Calculated properties

We ran r2SCAN+rVV10 on a (010)-oriented TiW surface (Cmmm, No. 65) (9.0 Å thick film) and found that its work function is 4.89 eV.
We ran PBE on substitutional phosphorus in a sheet of carbon (on 1 of 54 sublattice sites) (remark: doubtful) and found that its work function is 4.27 eV.
When a film, in (110) orientation, of MnNi2Si (t ≈ 8 Å, outermost Mn atoms replaced with Fe) is calculated with PBE, the work function is 4.67 eV.
We ran RPBE on a (001)-oriented ruthenium(IV) oxide surface (P4_2/mnm, No. 136) (7.7 Å thick film) and found that its work function is 4.14 eV. In the lab, RuO2 (tetragonal, P42/mnm) shows a work function of 5.2 eV.
When a (010)-oriented orthorhombic iron tetraboride surface (10.5 Å thick film) is calculated with WC (remark: doubtful), the work function is 5.84 eV.
We ran PBEsol on the (10-10) surface of hcp Cd (P63/mmc) (7.6 Å film) and found that its work function is 4.21 eV. As measured, Cd (P63/mmc) has a work function of 4 eV (photoelectric).
When a (11-20)-oriented 3R-calcium disilicide surface (3.8 Å thick film) is calculated with PBEsol, the work function is 3.08 eV.
When a (100)-oriented Ni2CuSn surface (Ama2, No. 40) (8.5 Å thick film) is calculated with PBE, the work function is 4.61 eV.
We ran PBEsol on a (10-10)-oriented Ti2NbN3 surface (P-3m1, No. 164) (10.4 Å thick film) and found that its work function is 3.95 eV.
We ran optB88-vdW on a (001)-oriented orthorhombic dicalcium stannide surface (4.8 Å thick film) and found that its work function is 2.23 eV.
We ran PBEsol on a (010)-oriented ordered Hf0.5Ti0.5Si surface (Pmn2_1, No. 31) (13.3 Å thick film) and found that its work function is 2.82 eV.
We ran PBEsol on a (11-20)-oriented CoAg surface (P-6m2, No. 187) (9.3 Å thick film) and found that its work function is 4.33 eV.
We ran PBE on a (110)-oriented zinc blende niobium nitride surface (13.5 Å thick film) and found that its work function is 4.03 eV. Experimentally, NbN (phase not stated) has a work function of 3.92 eV.
We ran PBEsol on a (100)-oriented beta-tin-type indium antimonide surface (11.6 Å thick film) and found that its work function is 4.47 eV. In the lab, InSb (F-43m) shows a work function of 4.77 eV (300 K, photoelectric emission).
We ran PBEsol on the (001) surface of Ta3Ge2Si4 (C222) (13.2 Å film) and found that its work function is 4.27 eV.
We ran PBE on a (110)-oriented NiCuAl2 surface (P4/mmm, No. 123) (8.2 Å thick film) and found that its work function is 4.70 eV.
When a sheet of GeBiSbSe4 (R3m) (1 layer) is calculated with LDA (remark: doubtful), the work function is 5.81 eV.
We ran PBEsol on a (111)-oriented copper surface (Fm-3m, No. 225) (10.3 Å thick film) and found that its work function is 4.93 eV. Measurements on the (111) surface of Cu (Fm-3m) find a work function of 4.9 eV (single crystal, (111) face, photoemission).
We ran PW91 on the (100) surface of TiW4 (C2/m) (12.8 Å film) and found that its work function is 3.98 eV.
When a (10-10)-oriented epsilon-tantalum nitride surface (P-62m, No. 189) (12.1 Å thick film) is calculated with PBE, the work function is 4.38 eV. Experiment gives TaN (phase not stated) a work function of 4.3 eV (film, approximate, gate metal).
When a (001)-oriented PtSn4 surface (Ccce, No. 68) (9.6 Å thick film) is calculated with PBEsol, the work function is 4.39 eV. In the lab, PtSn4 (orthorhombic PtSn4, Ccce) shows a work function of 4.7 eV (film, (010) face, photoemission secondary electron cut-off).
When a (11-20)-oriented ordered PbS0.5Se0.5 surface (R-3m, No. 166) (6.4 Å thick film) is calculated with PBE, the work function is 4.24 eV.
When the (010) surface of IrBi2 (P21/c) (13.6 Å film) is calculated with r2SCAN+SOC, the work function is 4.23 eV.
When a (100)-oriented rutile vanadium dioxide surface (P4_2/mnm, No. 136) (6.8 Å thick film) is calculated with LDA, the work function is 5.90 eV. When VO2 (P21/c) is measured, the work function is 4.81 eV.
When a (100)-oriented manganese phosphide surface (Pnma, No. 62) (7.8 Å thick film) is calculated with PBE (remark: doubtful), the work function is 4.81 eV.
When a (10-10)-oriented zirconium nitride surface (P6_3/mmc, No. 194) (5.5 Å thick film) is calculated with PBE, the work function is 3.46 eV. Measurements on ZrN (Fm-3m) find a work function of 3.9 eV.
When a (010)-oriented ordered CoSi0.25Ge0.75 surface (Cm, No. 8) (3.6 Å thick film) is calculated with PBEsol, the work function is 4.81 eV.
When an isolated sheet of Cd2PCl (P3m1, No. 156) (2-layer stack) is calculated with PBEsol+D3 (remark: doubtful), the work function is 4.25 eV.
We ran PBE on a (100)-oriented Nb4CN2 surface (I4/mmm, No. 139) (4.4 Å thick film) and found that its work function is 3.31 eV.
When a (110)-oriented gallium antimonide surface (P4/mmm, No. 123) (11.6 Å thick film) is calculated with PBEsol+D3(BJ), the work function is 4.39 eV. When GaSb (F-43m) is measured, the work function is 4.76 eV (single crystal, (110) face, p-type).
When an isolated sheet of ordered W0.5Mo0.5TeS is calculated with PBE, the work function is 4.84 eV.
When a (100)-oriented MgSc2Ga2 surface (P4/mbm, No. 127) (7.2 Å thick film) is calculated with r2SCAN, the work function is 3.68 eV.